crystal & space group & case & theory & remark & result & experiment \\
\hline
TiMo$_3$N$_4$ & P$\bar{6}$m2 & neutral vacant nitrogen site (VN) (next to 3 Mo and 3 Ti), simulation box of 32 atoms & GGA-PBE & - & N(E) within ~0.4 eV of E$_F$ 0.472 states/eV per atom & - \\
CdGe$_2$SiTe$_5$ & P3m1 & - & rev-vdW-DF2 & - & N(E) within ~0.4 eV of E$_F$ 0.520 states/eV per atom & - \\
rock salt yttrium arsenide & - & - & LAK & - & N(E) within ~0.4 eV of E$_F$ 0.069 states/eV per atom & - \\
ZrNbO4 & P-4m2 & - & LDA & doubtful & N(E) within ~0.4 eV of E$_F$ 0.488 states/eV per atom & - \\
ordered Sn$_{0.375}$Ge$_{0.625}$ & Pmc2$_1$ & substitutional arsenic on the germanium site (AsGe) (site 4 of 5), 5% As doping & GGA-PBEsol & - & N(E) within ~0.4 eV of E$_F$ 0.139 states/eV per atom & - \\
Pt3Ni4Ge3Si & P3m1 & - & LDA & - & N(E) within ~0.4 eV of E$_F$ 0.438 states/eV per atom & - \\
fcc ruthenium & - & neutral nitrogen at an interstitial site ($\mathrm{N_{i}}$), simulation box of 27 atoms & GGA-PBEsol & - & N(E) within ~0.4 eV of E$_F$ 0.948 states/eV per atom & - \\
NiCuAlIn & I4/mmm & - & GGA-PBEsol & - & N(E) within ~0.4 eV of E$_F$ 0.258 states/eV per atom & - \\
NbWMo2S8 & P3m1 & neutral S vacancy (site 6 of 8), 36-atom cell & PBE+D3(BJ) & - & N(E) within ~0.4 eV of E$_F$ 0.254 states/eV per atom & - \\
trigonal barium disilicide & - & substitutional potassium on the barium site (KBa), 1 out of 9 & GGA-PBE & - & N(E) within ~0.4 eV of E$_F$ 0.330 states/eV per atom & - \\
LaIrGe$_3$ & I4mm & substitutional arsenic on the germanium site (AsGe) (5-fold site), 1 out of 15 & GGA-PBE & - & N(E) within ~0.4 eV of E$_F$ 0.328 states/eV per atom & - \\
SrCuP & P6$_3$/mmc & substitutional selenium on the phosphorus site (SeP), 1 out of 8 & revPBE & doubtful & N(E) within ~0.4 eV of E$_F$ 0.212 states/eV per atom & - \\
MnGa$_4$ & Im$\bar{3}$m & - & TPSS & - & N(E) within ~0.4 eV of E$_F$ 0.308 states/eV per atom; maximum spin magnetic moment on a single atom 1.393 μB & ordered moment = 0.8 μB (for Mn, at 1.5 K, by neutron powder diffraction, on a polycrystal) \\
CoNiAl2 & Imm2 & - & GGA-PBE & - & N(E) within ~0.4 eV of E$_F$ 0.550 states/eV per atom; spin polarisation of the electronic states near the Fermi level -1.02 %; maximum spin magnetic moment on a single atom 0.471 μB & - \\
ThWB$_4$ & Cmmm & substitutional tantalum on the tungsten site (TaW), 1 out of 4 & GGA-PBEsol & - & N(E) within ~0.4 eV of E$_F$ 0.244 states/eV per atom & - \\
Cu15Al4 & P4/mmm & Li substituting for Cu (site 5 of 6), 3.33% Li & GGA-PBE & - & N(E) within ~0.4 eV of E$_F$ 0.314 states/eV per atom & - \\
TaHfC$_2$ & P$\bar{6}$m2 & neutral vacant hafnium site (VHf), simulation box of 32 atoms & GGA-PBE & - & N(E) within ~0.4 eV of E$_F$ 0.276 states/eV per atom & - \\
PtPdSi$_2$ & Pmn2$_1$ & - & GGA-PBEsol & - & N(E) within ~0.4 eV of E$_F$ 0.254 states/eV per atom & - \\
TiTaSi$_4$ & C2 & substitutional tungsten on the titanium site (WTi), 1 out of 5 & GGA-PBEsol & - & N(E) within ~0.4 eV of E$_F$ 0.424 states/eV per atom & - \\
stage-1 LiC$_6$ & - & substitutional boron on the carbon site (BC), 2.78% B doping & LDA & - & N(E) within ~0.4 eV of E$_F$ 0.160 states/eV per atom & - \\
Li$_2$CdPd & Fm$\bar{3}$m & substitutional antimony on the palladium site (SbPd), 1 out of 8 & r²SCAN & - & N(E) within ~0.4 eV of E$_F$ 0.265 states/eV per atom & - \\
IrCuAl2 & Pmmm & neutral Ir vacancy, under -3% of biaxial strain in the (100) plane, 32-atom cell & optB88-vdW & - & N(E) within ~0.4 eV of E$_F$ 0.309 states/eV per atom & - \\
WSnTe$_2$Se$_2$ & P$\bar{1}$ & - & LDA & - & N(E) within ~0.4 eV of E$_F$ 0.510 states/eV per atom & - \\
TiVW$_2$O$_{10}$ & Pmm2 & - & GGA-PBE & doubtful & N(E) within ~0.4 eV of E$_F$ 0.214 states/eV per atom; spin polarisation of the electronic states near the Fermi level 52.75 % & - \\
Sn$_2$Re$_2$AsS$_7$ & Cm & two solute atoms far from each other & LDA & - & N(E) within ~0.4 eV of E$_F$ 0.299 states/eV per atom & - \\
Mo (molybdenum) & Im$\bar{3}$m & nickel on a lattice site (NiMo), 1 out of 32 & GGA-PBE & - & N(E) within ~0.4 eV of E$_F$ 0.729 states/eV per atom & - \\
RuIrO$_4$ & P$\bar{4}$2$_1$m & - & r²SCAN & - & N(E) within ~0.4 eV of E$_F$ 0.460 states/eV per atom & - \\
ZrVP & Pnma & neutral V-on-P antisite, 24-atom cell & r²SCAN & - & N(E) within ~0.4 eV of E$_F$ 0.568 states/eV per atom & - \\
alpha-Ti$_3$C$_2$Si & - & - & GGA-PBEsol & - & N(E) within ~0.4 eV of E$_F$ 0.296 states/eV per atom & - \\
hexagonal Ir$_6$YLuB$_4$ & P6/mmm, #191 & - & GGA-PBE & - & N(E) within ~0.4 eV of E$_F$ 0.355 states/eV per atom & - \\
HfTiGe2Si2 & F222 & Sc substituting for Hf, 25% Sc & GGA-PBE & - & N(E) within ~0.4 eV of E$_F$ 0.390 states/eV per atom & - \\
TiZrCN & R3m & substitutional tin on the titanium site (SnTi), 14.3% Sn doping & r²SCAN & - & N(E) within ~0.4 eV of E$_F$ 0.286 states/eV per atom & - \\